monoclinic Pt$_3$CoGeSi$_3$ (Pm, No. 6), under 8 GPa | MACE-MPA-0 (machine-learned potential) | mean atomic volume 14.2 Å3/atom
rhombohedral silver scandium sulfide AgScS$_2$ (R3m, No. 160) | DFT-PBE | mean atomic volume 21.1 Å3/atom
Al2InGaO6 (R3), at 4 GPa | LAK (remark: doubtful: the cell isn't fully relaxed) | mean atomic volume 9.8 Å3/atom
orthorhombic magnesium cadmium zinc oxide MgCdZn$_2$O$_4$ (Amm2, No. 38), biaxially strained by -1.2% in the (001) plane | MACE-MPA-0+D3(BJ) (machine-learned potential) | mean atomic volume 13.6 Å3/atom
tetragonal VTiCN (P4/mmm, No. 123) | PET-MAD-S 1.6 (machine-learned potential) | mean atomic volume 9.3 Å3/atom
BaSrMn2O6 (P-6m2), -2.4% uniaxial strain along [1-100] | MACE-MPA-0 (machine-learned potential) (remark: not the ground state) | mean atomic volume 13.6 Å3/atom
α-tungsten carbide, biaxially strained by -1.5% in the (0001) plane | DFT-PBE | mean atomic volume 10.3 Å3/atom [measured: unstrained WC (P-6m2): volume = 10.32 Å³/atom (diffraction)]
tetragonal ZIS (I-4, No. 82) | DFT-PBE | mean atomic volume 25.0 Å3/atom [measured: ZnIn2S4 (R3m): volume = 22.65 Å³/atom (diffraction)]